hcp metallic silver (0001), 9.5 Å thick film / MS2 / DOS near EF (about ±0.2 eV) 0.309 states/eV per atom
MgZn3O4 in Amm2, (010) surface, 4.0 Å film / WC (remark: doubtful: it includes the strain energy of another functional's geometry) / surface energy γ 3.0 J m⁻²
CuPt-ordered Ga2PAs (11-20), 6.0 Å thick film / revPBE / CBM depth below vacuum 4.6 eV
HfZrSeS3, 2D slab / PBE / mixing energy relative to isostructural HfZrSe4 and HfZrS4 sheets 1.480 meV atom⁻¹
FePdNi in Imm2, (010) surface, 8.8 Å film / PBEsol / DOS near EF (about ±0.2 eV) 1.069 states/eV per atom / spin polarization P close to the Fermi level -67.46 % / maximum site-projected spin moment 3.042 μB
TaNb5AsP5 in Cm, neutral As-on-Nb antisite (site 5 of 5), 36-atom cell, from the pure elements / SevenNet-l3i5 (machine-learned potential) / ΔEf 3.7 eV
Pb2FeTaO6 in Fm-3m / AM05 (remark: not the ground state) / maximum site-projected spin moment 4.023 μB; vs observed: Pb2FeTaO6 (alloy, R3m): ordered moment 3.08 μB (for Fe, 10 K, neutron powder diffraction)
Ru-Pt-Ni-Al compound Ru2PtNi2Al5 in P4/mmm, #123, (110) face, 6.4 Å thick film / PBEsol / computed electronic band gap 0.0 eV
LuScGaAlO6 in R3, #146 / r2SCAN / computed electronic band gap 5.4 eV
Ba4SeS3 in Pm-3m, #221 / PBEsol+D3 / heat of formation -2.1 eV atom⁻¹
La-Au-Al compound LaAuAl3 in I4mm, #107 / MACE-MPA-0 (machine-learned potential) / heat of formation -0.7 eV atom⁻¹
WGeSi (010) in Cmmm, #65, 8.1 Å thick film / r2SCAN / computed electronic band gap 0.0 eV
Mo2WS3Se3, 2D slab / r2SCAN (remark: doubtful: it includes the strain energy of another functional's geometry) / heat of formation -0.8 eV atom⁻¹
SnGeSe2 in Cmc2_1, #36 / PBE / heat of formation -0.3 eV atom⁻¹
SnPbZrTiO6 in Pmm2 / LDA+U (remark: doubtful: it relaxed to a cell whose proportions differ from the given one's by over 8%) / average volume per atom 13 Å³ per atom
PdNiSi4 in R-3m / PBEsol / computed electronic band gap 0.0 eV
ZrTiSiGe in Pm, #6, neutral C interstitial (C(i)), relative to the pure elements, supercell of 32 atoms / r2SCAN (remark: doubtful: it includes the strain energy of another functional's geometry) / ΔEf 1.9 eV
body-centered cubic vanadium metal, neutral C interstitial (C(i)), supercell size: 32 atoms / PBE / maximum host-atom displacement Δr_max 0.425 Å
Bi3SbSeTe5 in Cm / PET-OMAD-S (machine-learned potential) / heat of formation -0.2 eV atom⁻¹
D022 titanium trialuminide (100), 5.7 Å thick film / RPBE / DOS near EF (about ±0.2 eV) 0.833 states/eV per atom
gray As in R-3m, neutral B interstitial, 32-atom cell, from the pure elements / r²SCAN+D3(BJ)-ATM (remark: doubtful: it relaxed to a cell whose proportions differ from the given one's by over 8%) / ΔEf 2.5 eV
Li12WMoN8 (lithium tungsten molybdenum nitride) in P-4m2, #115, neutral Li-site vacancy (V(Li)) (site 1 of 4), relative to the pure elements, supercell of 44 atoms / PET-OMat-S (machine-learned potential) / ΔEf 2.4 eV
NaMo3S3 (sodium molybdenum sulfide) in P6_3/m, #176, (0001) face, 11.1 Å thick film / SevenNet-0+D3(BJ) (machine-learned potential) / surface energy γ 1.2 J m⁻²
NbSSe in P6_3mc, #186, 2D slab, number of layers: 1 / MS2 (remark: doubtful) / work function 5.9 eV
1T-PtSe2 in P-3m1, sheet, 3 layers / r²SCAN+rVV10 (remark: doubtful) / DOS near EF (about ±0.2 eV) 0.127 states/eV per atom
CdZnTe2 (cadmium zinc telluride) in P3m1, #156 / PET-MAD-S 1.6 (machine-learned potential) / heat of formation -0.6 eV atom⁻¹
In2GaAlN4 (indium gallium aluminum nitride) in I-4, #82, Sn at the In position (Sn(In)) (site 2 of 2), substituted fraction x = 1/8 / PBEsol / computed max. energy gap near EF 0.832 eV / computed energy separation between the highest filled and lowest empty states 0.000 eV
TaPO (010) in P2_1/c, #14, 11.4 Å thick film / PBE / average nearest-neighbor distance ⟨dNN⟩ 2.076 Å / height difference between the highest and lowest nuclei in the film 9.868 Å / shortest interatomic contact 1.866 Å
AuHg3S2 (gold mercury sulfide) in Pmma, #51 / PBE+D3(BJ) / heat of formation 0.0 eV atom⁻¹
Ru-Co-Al compound RuCoAl in I4mm, #107, (100) face, 7.1 Å thick film / PBEsol / spin polarization P close to the Fermi level -20.59 % / maximum site-projected spin moment 1.417 μB
SrHfRu4Si4 (strontium hafnium ruthenium silicide) in C2/m, #12, (010) face, 6.2 Å thick film / PBEsol / DOS near EF (about ±0.2 eV) 0.658 states/eV per atom
FeMoAs2 (iron molybdenum arsenide) in Pmn2_1, #31 / PET-OMat-S (machine-learned potential) / lowest ω_opt(Γ) (< 0 if imaginary) 83.37 1/cm